Simulation summary

| compound | space group | system | functional | remark | result | observed |
|---|---|---|---|---|---|---|
| cubic mercury(II) fluoride | - | - | DFT-r2SCAN | - | static permittivity 10.7 | - |
| W4S7Se | Pm | -2.4% biaxial strain in the (001) plane, other dimensions held | GFN1-xTB (tight binding) | - | energy relative to the unstrained cell 15.51 meV/atom; mean in-plane stress, positive in tension -6.321 GPa | - |
| cubic cesium lead tribromide | Pm-3m, cubic | - | SevenNet-l3i5 (machine-learned potential) | - | volume 43.5 Å³ per atom | volume 40.45 Å³/atom (diffraction) |
| Hg2La | P6/mmm, hexagonal | - | PET-OMat-S (machine-learned potential) | without LO-TO splitting | top optical phonon 109 cm⁻¹ | - |